crystal  symmetry  method  result  experiment
CoO  No. 129  r²SCAN+U+rVV10  density 5.62 g/cm³  CoO (rock salt, Fm-3m): density 6.438 g/cm³ (299 K, X-ray density)
Ag3AsS4  I-42m  r²SCAN+rVV10  volume 22.3 Å³ per atom  Ag3AsS4 (Pmn21): volume 22.33 Å³/atom (diffraction)
NaLi2P  Fm-3m  r²SCAN  volume 15.1 Å³ per atom  -
CrPtSb  F-43m  r²SCAN  volume 20.0 Å³ per atom  -
NiAs-type MnSe  -  HSE  calculated least direct gap 2.70 eV; density 5.49 g/cm³  MnSe (F-43m): band gap 3.4 eV (film); MnSe (Fm-3m): density 5.59 g/cm³
Nb2ZnSi  I4/mcm  r²SCAN  energy of formation -0.30 eV per atom  -
WMoSi4  P6222  GGA-PBE  volume 13.6 Å³ per atom  -
Co7Pt  No. 42  r²SCAN  density 11.09 g/cm³; cohesive energy 4.86 eV/atom; states at Fermi level 0.778 per eV per atom  -
Ba2V3O9·H2O  No. 8  r²SCAN+U  volume 13.7 Å³ per atom  -
MgCO3  P213  r²SCAN  energy of formation -2.10 eV per atom  MgCO3 (R-3c): formation enthalpy -1115 kJ/mol (298 K)
ZrMn2B2C  No. 65  GGA-PBE  largest atomic moment 1.55 μB; magnetisation 0.00 T; size of the spin polarisation at Fermi level 0.0 %; lead of parallel spins over the best other order -25.1 meV per magnetic atom  -
CsNb3S6  No. 189  r²SCAN+rVV10  density 3.88 g/cm³; energy above competing phases -9 meV/atom; cohesive energy 5.37 eV/atom; states at Fermi level 0.52 per eV per atom  -